{"compound": "rhombohedral Ag₂AlBZrO₆", "space_group": "R3m, rhombohedral", "method": "GW (G0W0@PBE)", "calculated electronic band gap [eV]": 2.0}
{"compound": "WP2", "space_group": "C2/m", "system": "+2.4% uniaxial strain along [001]", "experiment": "unstrained WP2 (C2/m): volume = 14.60 Å³/atom (diffraction)", "method": "LDA", "average volume per atom [Å^3/atom]": 14}
{"compound": "tetragonal LaLuAl₂O₆", "space_group": "I4̄2m, tetragonal", "system": "+1% uniaxial strain along [110]", "method": "MACE-MPA-0 (machine-learned potential)", "average volume per atom [Å^3/atom]": 11}
{"compound": "La2MnScO6", "space_group": "P4/mmm", "system": "at 3 GPa", "method": "PBE", "average DOS within approximately ±0.2 eV of the Fermi level [states/eV per atom]": 0.132, "spin polarization P close to the Fermi level [%]": -16.24}